Simulation summary

We ran EAM (force field) on the Zr-Co compound ZrCo$_5$ [#216] (uniaxial [111] strain of -3.6%) and found that its atomic volume is 12.4 Å³/atom.
Experimentally, unstrained CsPbBr3 (Pm-3m) has a volume of 40.45 Å³/atom (diffraction). We ran PBEsol on cubic CsPbBr$_3$ [#221] (uniaxial [001] strain of -4.5%) and found that its atomic volume is 39.0 Å³/atom.